Formula  Space group  Theory  Result  experimental value
Ni$_{2}$SnZr  Fm$\bar{3}$m  PBE0  lattice parameter a 6.253 Å  a = 6.266 Å (diffraction)
NaO$_{6}$ScSe$_{2}$  Pnma  rVV10  lattice parameter a 12.758 Å; unit-cell edge length b 5.574 Å; unit-cell edge length c 8.218 Å  a = 12.807, b = 5.465, c = 8.141 Å (298 K, diffraction, on the paper's own axes)
3R-silver gallate  -  hybrid DFT (HSE06)  lattice parameter a 2.997 Å; unit-cell edge length c 18.561 Å  a = 2.989, c = 18.534 Å (3-layer polytype, powder)
Na2In2SiS6  Cc  HSE06+D3  lattice parameter a 12.015 Å; unit-cell edge length b 7.542 Å; unit-cell edge length c 12.053 Å; crystallographic angle β 109.05 degrees  -
stannite copper zinc tin selenide  -  r2SCAN+rVV10  lattice parameter a 5.662 Å; unit-cell edge length c 11.362 Å  a = 5.688, c = 11.341 Å (stannite, 300 K)
zinc-blende cadmium(II) telluride  -  DFT (PBEsol)  lattice parameter a 6.489 Å  a = 6.46 Å (diamond-like)
vysotskite (palladium(II) sulfide)  -  DFT (LDA)  lattice parameter a 6.350 Å; unit-cell edge length c 6.531 Å  a = 6.441, c = 6.619 Å (295 K, powder X-ray diffraction)
GaPd$_{2}$Zr  Fm$\bar{3}$m  HSE06+D3  lattice parameter a 6.308 Å  a = 6.375 Å (polycrystal, powder XRD)